DFT results

ordered Hf0.5Zr0.5Sn0.5Ge0.5O4 [Pm], -1.5% uniaxial strain along [001], other dimensions held by GW (G₀W₀@PBEsol) -> calculated smallest direct gap 3.983 eV
ordered Hg0.25Zn0.75S0.5Te0.5 [P3m1] by rev-vdW-DF2 -> energy of formation -0.5 eV/atom
ordered Ta0.5Nb0.5As [Imm2], +1% biaxial strain in the (001) plane, other dimensions held by PBEsol (remark: without LO-TO splitting) -> top optical phonon 263 cm-1
GeSnF4 [P4/nmm] by HSE06@PBE -> calculated smallest direct gap 3.769 eV
AsIn4NSb2 [R3m] by PBE -> calculated band gap 0.0 eV
ordered Bi2S1.5Te1.5 [R3m] by PBE+D3(BJ) -> energy of formation -0.4 eV/atom
K2BiNbO6 (potassium bismuth niobium oxide) [Fm-3m] by PBE -> bulk modulus 96 GPa
ordered MnSe0.25Te0.75 [P4mm], on the lattice of Fe4SeTe3 by rev-vdW-DF2 -> net moment 0.7 μB/atom
rhombohedral GaLaO3 by PBEsol -> lattice constant a 5.526 Å, lattice constant c 13.27 Å, density 7.283 g/cm³, mean distance to the nearest neighbour 2.060 Å, shortest distance from Ga to its first shell of neighbours 1.975 Å, longest distance from Ga to its first shell of neighbours 1.975 Å; vs measured: a = 5.543, c = 13.433 Å (diffraction); GaLaO3 (perovskite, Pnma): density 7.208 g/cm³ (from unit-cell volume)
Ta3Al intermetallic [Pm-3n] by WC -> volume 17 Å³/atom
Li3In2 [P-3m1] by PBE -> density 4.039 g/cm³, mean distance to the nearest neighbour 2.786 Å, lattice constant a 4.588 Å, lattice constant c 5.650 Å, mean distance from the Li site to its first shell of neighbours 2.930 Å
ThWB4 (thorium tungsten boride) [Cmmm] by PBEsol -> density of states within about 0.4 eV of the Fermi level 0.304 states/eV per atom, shear modulus (Hill average) 206.6 GPa, Young's modulus (Hill average) 483.6 GPa, Poisson's ratio (Hill average) 0.171, longitudinal speed of sound in a polycrystal 6.751 km/s, transverse speed of sound in a polycrystal 4.255 km/s